First-principles data

Task: estimate the r2SCAN result for Na3AuO2 in Ibam.
Answer: electronic part of the relative permittivity at the r²SCAN level 4.04

Task: estimate the r2SCAN result for Mn2CoAs3 in P-3m1.
Answer: maximum on-site magnetic moment 3.76 μ_B, saturation magnetic polarisation J_s 0.96 T, absolute spin polarisation at the Fermi level 36 % and energy by which FM order is favored over the best competing order 35 meV per magnetic atom

Task: estimate the r2SCAN result for half-Heusler TiFeSb.
Answer: modulus of elasticity in shear 65 GPa and Young's modulus of elasticity 160 GPa

Q: What does HSE06, with the vacuum from r2SCAN+rVV10 give for ZnNiF6(01-12) surface in R-3?
A: The E_vac − E_CBM (HSE06, most stable face) is 7.91 eV.

Q: What does the study of doping limits (r2SCAN, against HSE06's band edges) give for Bi2TeO6 in P212121?
A: The p-type Fermi level limit above E_v is 1.10 eV.

Q: What does HSE06 give for Ca6La14Sn7GeO42 in R3?
A: The computed band gap is 3.91 eV.

Q: What does band alignment in G0W0 (on r2SCAN's bands) give for RbK2NaMg6Sn2O12(001) surface in C2/m?
A: The G₀W₀ ionization energy (IE) of the lowest-energy facet is 2.91 eV and the electron affinity χ at the G_0W_0 level is -3.23 eV.

Q: What does r2SCAN give for Ca2InTaO6(010) surface in P21/c?
A: The E_surf is 1.41 J/m2.

Q: What does PBEsol give for the (001) surface of TiSiAs in P4/nmm?
A: The work function is 4.80 eV.

Q: What does r2SCAN0 give for SrO2 (strontium dioxide) in C2/c?
A: The computed band gap is 6.50 eV.

Q: What does HSEsol give for PbAu8In7Se16 in P1?
A: The net magnetic moment μ is 0.00 Bohr magnetons per atom.

Q: What does r2SCAN, against HSE06's band edges give for H_i in LaCu3Se3 in Pnma?
A: The donor CTL below the CB minimum is 1.18 eV, the acceptor transition level relative to the valence band maximum is 0.36 eV, the min(E_T − E_V, E_C − E_T) for the deepest defect level is 0.36 eV and the ΔE_form(H_i, q = +1) at the VBM is 1.61 eV.

Task: estimate the r2SCAN result for NaLi2Sc4Mo5Co2 in P4/mmm.
Answer: heat of formation -0.04 eV/atom

Q: What does r2SCAN give for the (11-3) surface of Y2Mg3ONSe3Br in P21/m?
A: The H2 adsorption energy ΔE_ads in the molecular state from r2SCAN is -0.13 eV.

Task: estimate the r2SCAN result for VNiSi in P-62m.
Answer: heat of formation -0.62 eV/atom

Task: estimate the r2SCAN result for NaCa4B3N6 in R-3m.
Answer: electronic part of the relative permittivity at the r²SCAN level 3.95

Task: estimate the r2SCAN+rVV10 result for the (001) surface of PdIn2I8 in C2/m.
Answer: E_surf 0.17 J/m2

Task: estimate the r2SCAN+rVV10 result for Rb2Zn13Se14 in P-4m2.
Answer: density 5.21 g/cm³ and cohesion energy 2.97 eV/atom

Q: What does r2SCAN+rVV10 give for B2 ScCu in Pm-3m (ISPIN = 1)?
A: The density is 5.37 g/cm³, the cohesion energy is 4.43 eV/atom and the Fermi-level density of states is 0.61 per eV per atom.

Q: What does HSE06 give for Y2O2Se in P-3m1?
A: The computed band gap is 3.20 eV.

Task: estimate the r2SCAN result for AlVO4 (aluminium orthovanadate) in P-1.
Answer: bulk modulus K 122 GPa

Q: What does r2SCAN give for Sn2SiSe4 in Pnma?
A: The atomic volume is 30.0 A^3/atom.

Q: What does r2SCAN+rVV10 give for Sn (elemental tin) in Cmmm?
A: The atomic volume is 27.7 A^3/atom.
Measurements on Sn (I41/amd) find a volume of 27.05 Å³/atom (diffraction).

Task: estimate the r2SCAN result for CsNi20N4 in P4/mmm (remark: the magnetic order is undecided).
Answer: maximum on-site magnetic moment 0.84 μ_B, saturation magnetic polarisation J_s 0.30 T, absolute spin polarisation at the Fermi level 65 % and energy by which FM order is favored over the best competing order 0.0 meV per magnetic atom